Simulation summary

Q: What does DFT (LDA) give for a sheet of TaS2 (+3% biaxial strain in its plane)?
A: The min. optical phonon freq. at Γ (imag. as negative) is 209.9 1/cm.

Q: What does DFT (r2SCAN) give for rocksalt NaBr in Fm-3m?
A: The cell volume per atom is 26.2 Å^3/atom.
In the lab, NaBr (Fm-3m) shows a volume of 26.65 Å³/atom (305 K, diffraction).

Task: estimate the DFT (PBE) result for Pt2Ni2GeSi3 in Pm (-0.75% uniaxial strain along [100]).
Answer: cell volume per atom 14.1 Å^3/atom

Q: What does AM05 give for Hf in Fm-3m?
A: The bulk modulus is 108 GPa.
Experimentally, Hf (phase not stated) has a bulk modulus of 109 GPa (measurement temperature between 1 and 300 K).

Task: estimate the PBE0 result for Na2ZnHfO4 in C2/m (+1.2% shear strain between [010] and [100]).
Answer: calculated lowest direct bandgap 5.801 eV

Q: What does DFT (PBEsol) give for θ-Al2O3 in C2/m (-2% uniaxial strain along [001])?
A: The lattice parameter along the a axis is 11.93 angstrom, the length of lattice vector b is 2.920 angstrom, the c-axis length is 5.524 angstrom, the theoretical density is 3.619 g/cm^3, the average nearest-neighbor distance ⟨dNN⟩ is 1.784 angstrom and the d_min(O–first shell) is 1.750 angstrom.
Experiment gives Al2O3 (C2/m) a = 11.795, b = 2.91, c = 5.621 Å (powder, diffraction structure refinement, on the paper's own axes). Experiment gives unstrained Al2O3 (θ, C2/m) a density of 3.6 g/cm³ (approximate value).

Q: What does DFT (PBE) give for YGa2N3 in P-3m1?
A: The cell volume per atom is 11.4 Å^3/atom.

Task: estimate the PET-OMAD-S (machine-learned potential) result for Ta3MoS6 in R3.
Answer: min. optical phonon freq. at Γ (imag. as negative) 106.6 1/cm

Task: estimate the DFT (PBE) result for La2ScAlO6 in P4/mmm.
Answer: cell volume per atom 12.2 Å^3/atom

Q: What does DFT (PBEsol) give for CaMg2PBi in P3m1 (+3.6% biaxial strain in the (11-20) plane, other dimensions held)?
A: The average nearest-neighbor distance ⟨dNN⟩ is 2.799 angstrom, the d_min(Mg–first shell) is 2.651 angstrom and the distance from Mg to its farthest first-shell neighbor is 2.867 angstrom.

Task: estimate the DFT (PBE) result for FeNi4 in C2/m (-0.8% uniaxial strain along [100]).
Answer: lattice parameter along the a axis 8.230 angstrom, length of lattice vector b 2.492 angstrom, c-axis length 6.132 angstrom, theoretical density 8.772 g/cm^3, average nearest-neighbor distance ⟨dNN⟩ 2.475 angstrom and d_min(Fe–first shell) 2.476 angstrom
Measurements on unstrained Fe0.2Ni0.8 (alloy, fcc, Fm-3m) find a density of 8.65 g/cm³ (298 K).

Task: estimate the r²SCAN+D3(BJ) result for Al4TeSeS2 in P3m1.
Answer: cell volume per atom 24.7 Å^3/atom

Q: What does DFT (PBEsol) give for CaZnO2 in P3m1 (+2% biaxial strain in the (0001) plane)?
A: The ΔE vs. the undeformed cell is 7.381 meV per atom and the avg. in-plane stress (+ = tension) is 5.238 GPa.

Q: What does PET-OMAD-S (machine-learned potential) give for Cu2NI in I-4m2 (at 6 GPa)?
A: The cell volume per atom is 18.1 Å^3/atom.

Task: estimate the DFT (PBEsol) result for ordered Sn0.5Si0.5O2 in Cmmm (on the lattice of TiSiO4) (remark: without LO-TO splitting).
Answer: top zone-centre optical mode 934 1/cm

Q: What does HSEsol give for CuScNF in P3m1?
A: The calculated band gap Eg is 2.31 eV.

Task: estimate the DFT (PBEsol) result for DyFeNi4 in P-6m2.
Answer: cell volume per atom 13.1 Å^3/atom

Task: estimate the hybrid DFT (HSE06) result for ZB GaAs.
Answer: calculated lowest direct bandgap 1.451 eV
In experiments on it, the band gap is 1.42 eV (sphalerite, 298 K).

Task: estimate the DFT (LDA) result for Sn5MgO6 in P4mm (+0.75% biaxial strain in the (001) plane).
Answer: CBM effective mass 0.32 m₀

Q: What does PBE+D3(BJ) give for ordered AgBr0.5I0.5 in C2/m (+1.2% shear strain between [010] and [100]) (remark: doubtful)?
A: The harmonic mean of the directional hole effective masses is 0.545 m₀.

Q: What does PET-OMat-S (machine-learned potential) give for RuSi2 in Fm-3m (on the lattice of CoSi2)?
A: The Voigt–Reuss–Hill shear modulus is 21.00 GPa, the Young's modulus E in the Hill approximation is 61.78 GPa, the single-crystal elastic constant C11 is 378.1 GPa, the single-crystal elastic constant C12 is 348.6 GPa and the single-crystal elastic constant C44 is 26.63 GPa.

Task: estimate the hybrid DFT (HSE06) result for Li2SnWO6 in P4/m.
Answer: calculated lowest direct bandgap 3.727 eV

Q: What does PET-OMAD-S (machine-learned potential) give for Bi-IV (-0.5% biaxial strain in the (100) plane)?
A: The cell volume per atom is 30.7 Å^3/atom.
Experiment gives unstrained Bi (R-3m) a volume of 35.38 Å³/atom (diffraction).

Q: What does WC give for LiBiF6 in R-3?
A: The cell volume per atom is 14.5 Å^3/atom.
Experiment gives LiBiF6 (R-3) a volume of 13.55 Å³/atom (diffraction).